Computed values

Compound, Space group, System, Functional, Remark, Result, measured
Mg₂TiSiO₆, "R3, rhombohedral", -, DFT-PBEsol, -, computed energy band gap 3.34 eV, -
Ta₃GeSn₂, "P3m1, trigonal", -, SCAN, -, computed energy band gap 0.00 eV, -
Al2AsSb, R3m, +1.2% shear strain between [0001] and [1-100], HSE06@PBE, -, computed energy band gap 1.07 eV, -
Ga4Se3S, -, "sheet, +0.5% biaxial strain in its plane", HSEsol, -, ionization energy 6.51 eV, -
WVO4, Cmmm, -, revTPSS, doubtful: it includes the strain energy of another functional's geometry, formation energy -2.07 eV/atom, -
NbSbBr, "P6̄m2, hexagonal", "(0001) biaxial strain, ε = -0.5%", rev-vdW-DF2, -, unit cell dimension a 3.285 Å; c lattice constant 15.01 Å; D_calc 6.974 g/cc; average nearest-neighbour interatomic distance 2.792 Å; shortest Br–neighbor distance in the first coordination shell 2.679 Å; maximum distance from Br to its first-shell neighbors 2.679 Å, -
InGaSSe, R3m, +1.6% biaxial strain in the (0001) plane, PBE+D3(BJ), -, lattice strain perpendicular to the (0001) planes -1.085 %, -
Ba₂ZrSnO₆, "P4/mmm, tetragonal", "at 8 GPa, starting from the Amm2 structure", DFT-PBEsol, -, D_calc 7.060 g/cc; average nearest-neighbour interatomic distance 2.206 Å; shortest interatomic distance involving Sn 2.029 Å, -
Pb2MgSe2Te, P-3m1, +2.4% uniaxial strain along [0001], PET-MAD-S 1.6 (machine-learned potential), -, lowest zone-center optical phonon frequency (negative if imaginary) 42.26 cm⁻¹, -
cubic HfO₂, "Fm3̄m, cubic", 8 GPa, GW (G0W0 from PBE), -, computed minimum direct band gap 5.373 eV, "HfO2 (monoclinic, P21/c) at ambient pressure: smallest direct gap = 5.61 eV (powder, 300 K, diffuse reflectance)"
defect chalcopyrite HgGa2Te4, I-4, -, GW (G0W0 from PBE), -, computed energy band gap 1.39 eV, -
HfSi₄C₅, "P3m1, trigonal", -, PET-OMAD-S (machine-learned potential), -, elastic modulus C11 380.5 GPa; elastic modulus C12 107.4 GPa; elastic modulus C13 76.04 GPa; elastic modulus C33 435.8 GPa; elastic modulus C44 -160.3 GPa, -
CrOCl, -, "sheet, +1.6% biaxial strain in its plane", DFT-PBEsol, -, E_vac − E_CBM 5.08 eV, -
NiTe₂, "Pa3̄, cubic", -, PBE+D3(BJ), -, average volume per atom 21.1 Å³/atom, NiTe2 (P-3m1): volume = 22.94 Å³/atom (diffraction)
HfSnSe₄, -, "two-dimensional (2D) nanosheet, +2% uniaxial strain along the shortest lattice vector", DFT (LDA), -, electron work function 6.23 eV, -
NaLi₃H₄, "Pmmm, orthorhombic", -, DFT (LDA), -, computed energy band gap 3.02 eV, -
KNaMgF4, I4mm, -1.2% biaxial strain in the (001) plane, HSE06@PBE, -, computed minimum direct band gap 8.606 eV, -
Mo₂PtAg, "Pmm2, orthorhombic", -, EAM (force field), -, modulus of rigidity (Hill average) 31.93 GPa; polycrystalline Young's modulus (Hill) 88.95 GPa; ν_VRH 0.393; isotropic aggregate VP 3.836 km s⁻¹; isotropic aggregate VS 1.610 km s⁻¹; Debye temperature from elastic wave velocities 212.2 K, -
MgZn₄O₅, "C2/m, monoclinic", uniaxial strain ∥ [001]: +1.5%, PET-OMAD-S (machine-learned potential), -, E(ε) − E(0) 1.637 meV per atom; σ_uniaxial (tensile > 0) 3.649 GPa, -
Sb₄S₃Se₃, "P2/m, monoclinic", -, DFT-r2SCAN, -, computed minimum direct band gap 0.251 eV, "Sb4S3Se3 (alloy, Pnma): band gap = 1.33 eV (nanostructure, optical absorption)"
Li₃Ag₅, "P3m1, trigonal", -, rSCAN, -, DOS near EF (about ±0.2 eV) 0.311 states/eV per atom, -
RbZn₄As₃, "P4/mmm, tetragonal", "(001) biaxial strain, ε = -0.75%", PET-OMat-S (machine-learned potential), without LO-TO splitting, highest optical phonon frequency at Γ 213 cm⁻¹, -
SnZnSSe, -, two-dimensional (2D) nanosheet, DFT-PBEsol, -, formation energy -0.35 eV/atom, -
LaHfN₂, "P4/mmm, tetragonal", -, LDA (VWN), -, computed energy band gap 0.00 eV, -